{"compound": "ordered In0.5Al0.5As0.5Sb0.5", "space_group": "No. 160", "method": "DFT-r2SCAN", "lattice constant a [Å]": 4.333, "lattice constant c [Å]": 42.67, "density [g/cm³]": 4.861, "mean distance to the nearest neighbour [Å]": 2.633}
{"compound": "elpasolite Cs2KScCl6", "space_group": "Fm-3m", "method": "DFT-HSE06", "lattice constant a [Å]": 11.01, "density [g/cm³]": 2.800, "mean distance to the nearest neighbour [Å]": 2.825, "measured": "a = 10.88 Å (elpasolite (cubic K2NaAlF6 type), powder X-ray diffraction)"}
{"compound": "CsGaSe2", "space_group": "No. 15", "system": "at 2 GPa", "method": "MGGAC", "calculated smallest direct gap [eV]": 3.702}
{"compound": "Rh3Cu", "space_group": "No. 123", "method": "DFT-HSE06", "remark": "doubtful: it includes the strain energy of another functional's geometry", "formation energy [eV per atom]": 0.04}
{"compound": "SrPdRuGe2", "space_group": "F222", "method": "DFT-r2SCAN", "volume [Å³ per atom]": 19.4}
{"compound": "BaMgSe2", "space_group": "Cmcm", "method": "GW (G0W0@PBEsol)", "calculated band gap [eV]": 3.08}
{"compound": "magnesium nitride", "space_group": "No. 194", "system": "+2% biaxial strain in the (0001) plane", "method": "optB88-vdW", "calculated smallest direct gap [eV]": 1.180, "measured": "unstrained Mg3N2 (anti-bixbyite, Ia-3): band gap 2.8 eV"}
{"compound": "Rb2Li2ThO4", "space_group": "No. 12", "method": "DFT-PBEsol", "volume [Å³ per atom]": 15.9}
{"compound": "6H-silicon carbide", "space_group": "No. 186", "method": "LDA (VWN)", "calculated band gap [eV]": 1.98, "measured": "band gap 2.86 eV (6H, 298 K, indirect)"}
{"compound": "Y2CuAl", "space_group": "No. 123", "method": "HSE12s", "density of states within about 0.2 eV of the Fermi level [states/eV per atom]": 0.516, "mean Fermi velocity [10⁵ m/s]": 4.304, "shear modulus (Hill average) [GPa]": 41.25, "Young's modulus (Hill average) [GPa]": 102.2, "elastic constant C11 [GPa]": 106.2, "elastic constant C12 [GPa]": 35.93}
{"compound": "CaRhN", "space_group": "No. 131", "method": "SCAN+rVV10", "calculated band gap [eV]": 0.00}
{"compound": "titanium nitride", "system": "-2.4% biaxial strain in the (111) plane", "method": "DFT-HSE06", "volume [Å³ per atom]": 9.0, "measured": "unstrained TiN (Fm-3m): volume 9.49 Å³/atom (diffraction)"}